Calculated properties

1. monoclinic VCrB₇C [Pm], +2.25% (001) biaxial strain: WC volume 7.6 A^3/atom
2. tetragonal MgTiO₃ (magnesium metatitanate) [I4/mcm], pressure: 4 GPa: MACE-MPA-0 (machine-learned potential) volume 10.5 A^3/atom; vs expt.: MgTiO3 (R-3) at ambient pressure: volume 10.25 Å³/atom (diffraction)
3. monoclinic molybdenum niobium titanium oxide MoNbTi₂O₈ [C2/m], pressure: 2 GPa: SevenNet-l3i5 (machine-learned potential) volume 11.5 A^3/atom
4. hexagonal ScV₂N₂Cl [P-6m2]: GGA-PBE volume 12.5 A^3/atom
5. rhombohedral Ge₇Si₃ [R3m], +0.5% (11-20) biaxial strain: GGA-PBE volume 22.8 A^3/atom
6. monoclinic IrNi₂Cu₂Al₅ intermetallic [Cm], -1% (001) biaxial strain: GGA-PBE volume 13.8 A^3/atom
7. hexagonal YSc intermetallic [P-6m2]: GGA-PBEsol volume 27.4 A^3/atom
8. Sr2ZrSnO6 [I4/m], +0.75% biaxial strain in the (100) plane: GGA-PBEsol volume 13.6 A^3/atom